Q: What does rev-vdW-DF2 give for AuNi3Fe2 (P4/mmm, No. 123)?
A: The electronic density of states near the Fermi level (within about 0.2 eV) is 0.821 states/eV per atom, the electron spin polarization in an energy window around EF is -58.97 % and the highest spin magnetic moment among all atomic sites is 2.596 Bohr magnetons.

Q: What does r²SCAN+SOC give for AgK3Br3I (Cm, No. 8)?
A: The hole conductivity effective mass (directional harmonic mean) is 3.681 mₑ.

Q: What does r²SCAN+D3(BJ) give for Ga2TeSe (Pm, No. 6)?
A: The K0 is 28 GPa.

Task: estimate the optPBE-vdW result for Fr2K2OBr2 (I4/mmm).
Answer: computed Eg (direct) 0.879 eV

Task: estimate the HSE06 result for Ba2MgCa (Imm2).
Answer: electronic density of states near the Fermi level (within about 0.4 eV) 0.779 states/eV per atom

Task: estimate the mBJ result for MgCd4S5 (R3m).
Answer: electron band mass 0.28 mₑ

Q: What does rMS-RPBEl give for BaCaCu4Si4 (Cmmm)?
A: The computed band-gap energy is 0.00 eV.

Q: What does PBEsol give for Al2GaInN4 (R-3m, No. 166) (ε_[0001] = -2%, uniaxial) (remark: without LO-TO splitting)?
A: The highest-frequency Γ mode without LO–TO splitting is 729 1/cm.

Task: estimate the r2SCAN result for CdGa2O4 (P-42m) (+1.2% biaxial strain in the (001) plane).
Answer: E_strained − E_unstrained 1.875 meV per atom and mean in-plane stress σ∥ (positive = tensile) 1.750 GPa

Task: estimate the WC result for BeZn3Se4 (P-43m) (remark: doubtful: it includes the strain energy of another functional's geometry).
Answer: mixing energy relative to ZnSe and BeSe in the F-43m structure 15.36 meV per atom

Task: estimate the HSEsol result for Ni2Se (Cmcm, No. 63).
Answer: electronic density of states near the Fermi level (within about 0.2 eV) 0.534 states/eV per atom

Q: What does r²SCAN+D3(BJ)-ATM give for SrCO3 (R3m) (+2% uniaxial strain along [1-100])?
A: The cell volume per atom is 12.7 Å^3/atom.
As measured, unstrained SrCO3 (Pnma) has a volume of 12.95 Å³/atom (diffraction).